DFT results

LiMgVO4 (Cmcm) / DFT (PBE) / average volume per atom 11.0 Å3/atom [experiment: volume = 10.80 Å³/atom (293 K, diffraction)]
WMoS2Te2 (P-6m2), neutral S vacancy, 24-atom cell / PBE0 / calculated largest eigenvalue gap in the neighborhood of the Fermi level 0.589 eV / calculated energy of the lowest unoccupied state relative to the highest occupied state 0.589 eV / total magnetic moment per cell 0.003 Bohr magnetons / maximum atom-resolved spin moment 0.006 Bohr magnetons
cubic BaF$_2$ / HSE06@PBE / calculated largest eigenvalue gap in the neighborhood of the Fermi level 8.855 eV / calculated energy of the lowest unoccupied state relative to the highest occupied state 8.855 eV [experiment: band gap = 10.6 eV (probably a direct gap, at 298 K, by two-photon absorption)]
rhombohedral ordered Zn$_{0.75}$Cd$_{0.25}$Cl$_2$ (R-3m), sheet, 2 layers thick / rev-vdW-DF2 / energy of cleavage 0.21 J/m2
ZnSiO3 (R32), Al substituting for Si, 1 in 8 / DFT-LDA (remark: doubtful) / total magnetic moment per cell 0.002 Bohr magnetons / maximum atom-resolved spin moment 0.000 Bohr magnetons
rutile-type RhO$_2$ / DFT (PBE) / average volume per atom 10.6 Å3/atom
trigonal Ag$_2$Cr$_3$Se$_5$STe (P31m) / DFT (PBEsol) (remark: doubtful) / electronic DOS in a window of about ±0.4 eV centered on the Fermi energy 0.535 states/eV per atom / spin polarization P close to the Fermi level 57.67 %
tetragonal ZrO$_2$ (P4$_2$/nmc), (100) surface, 9.0 Å thick layer / DFT (PBEsol) / E$_{vac}$ − E$_{VBM}$ 5.16 eV
rhombohedral HfTaC$_2$ (R-3m), neutral Vac$_{Ta}$ center, 28-site supercell / DFT (PBE) / electronic DOS in a window of about ±0.4 eV centered on the Fermi energy 0.235 states/eV per atom
Ni (Fm-3m) / DFT (PBE) / electronic DOS in a window of about ±0.2 eV centered on the Fermi energy 1.699 states/eV per atom / ⟨v$_F$⟩ 2.770 10⁵ m/s / spin polarization P close to the Fermi level -79.73 % / maximum atom-resolved spin moment 0.640 Bohr magnetons [experiment: ordered moment = 0.62 μB (for Ni, neutron scattering)]
β-GaSe (P63/mmc), Cl substituting for Se, under +2.4% of biaxial strain in the (0001) plane, 1 in 16 / SevenNet-l3i5+D3(BJ) (machine-learned potential) / energy of substitution -0.21 eV
rutile IrO$_2$, neutral Vac$_{O}$ center, O-rich limit, 24-atom supercell / RPBE (remark: doubtful: it includes the strain energy of another functional's geometry) / E$_{form}$ 2.83 eV
β-LiAl (Fd-3m), (110) surface, 4.5 Å film / DFT (PBEsol) / work function 3.70 eV
ZnSnN2 (R3m), (11-20) surface, 5.1 Å film / DFT (PBE) / surface formation energy 1.23 J/m2
monoclinic AlNbO$_4$ (C2/m), (001) surface, 12.3 Å thick layer / DFT (PBEsol) / CBM depth below vacuum 3.59 eV
BN, O$_{N}$ center in a sheet, site fraction 1/16 / DFT (PBEsol) / length of lattice vector a 2.506 Å / thickness excluding van der Waals radii 0.000 Å / average of the 3 shortest interatomic distances from the doping site 1.491 Å / relative change in area per atom 0.085 %
InGaPSb (Cm) / PBE+D3 (remark: doubtful: it includes the strain energy of another functional's geometry) / ΔE$_f$ -0.14 eV atom⁻¹
orthorhombic ZrAs$_2$ (Pnma), P$_{As}$ center (7-fold site), site fraction 1/16 / DFT (PBE) / electronic DOS in a window of about ±0.4 eV centered on the Fermi energy 0.190 states/eV per atom
ordered Al$_{0.875}$Ga$_{0.125}$Te$_{0.5}$Se$_{0.5}$, sheet / DFT (PBEsol) / E$_{vac}$ − E$_{VBM}$ 5.16 eV
Mg2Zn (C2/c) / WC (remark: doubtful: it includes the strain energy of another functional's geometry) / ΔE$_f$ -0.02 eV atom⁻¹
orthorhombic PtNiGeSi (Pmn2$_1$), Pb$_{Pt}$ center, site fraction 1/8 / RPBE / electronic DOS in a window of about ±0.4 eV centered on the Fermi energy 0.355 states/eV per atom
rhombohedral AlCu (R-3m), (11-20) surface, 5.5 Å thick layer / DFT (PBEsol) (remark: doubtful) / electronic DOS in a window of about ±0.2 eV centered on the Fermi energy 0.437 states/eV per atom
alpha-Sn (Fd-3m), neutral Cu$_{i}$ center, relative to the pure elements, supercell of 32 atoms / PBE+D3(BJ) (remark: doubtful) / E$_{form}$ 1.50 eV
monoclinic ordered In$_{0.25}$Ga$_{0.25}$Al$_{0.5}$N (Cm), (010) surface, 4.8 Å thick layer / HSE06@PBE / calculated smallest valence-to-conduction band gap at the same k-point 2.184 eV
orthorhombic Ti$_3$Mo$_3$Ga$_4$ (Amm2), Si$_{Ga}$ center (site 3 of 3), doped with 25% silicon / LAK / electronic DOS in a window of about ±0.4 eV centered on the Fermi energy 0.370 states/eV per atom
Be2YN2Br (P-6m2), (11-20) surface, 6.3 Å film / DFT (PBE) (remark: doubtful: the cells may differ in a second way, such as a distortion that only some of them made, so their differences needn't come from the stated change) / surface formation energy -0.70 J/m2
PbCdSSe (R3m), neutral Se vacancy, 28-atom cell, from the pure elements / DFT (PBEsol) / E$_{form}$ 2.04 eV
tetragonal HfTaNbC$_3$ (I4mm), (110) surface, 9.1 Å thick layer / DFT (PBE) / work function 3.49 eV
KNa3Cu4Mo4N8 (I-4m2) / DFT (PBE) / electronic DOS in a window of about ±0.4 eV centered on the Fermi energy 0.554 states/eV per atom
monoclinic Ta$_3$Zr$_2$NbN$_3$ (Cm) / DFT (PBE) / electronic DOS in a window of about ±0.4 eV centered on the Fermi energy 0.359 states/eV per atom
orthorhombic ordered Li$_2$MgSi$_{0.5}$Sn$_{0.5}$ (Cmm2), neutral Vac$_{Si}$ center, 32-site supercell / LAK (remark: doubtful: the moment doesn't fit the electron count, so bands are partly filled on this k-mesh) / total magnetic moment per cell 0.901 Bohr magnetons / maximum atom-resolved spin moment 0.026 Bohr magnetons
tetragonal CsPbBr$_3$ (I4/mcm), neutral Vac$_{Br}$ center (6-fold site), 30-site supercell / DFT-LDA / mean radial displacement of the defect's first coordination shell (positive outward) -0.158 Å / greatest distance moved by any host atom 0.170 Å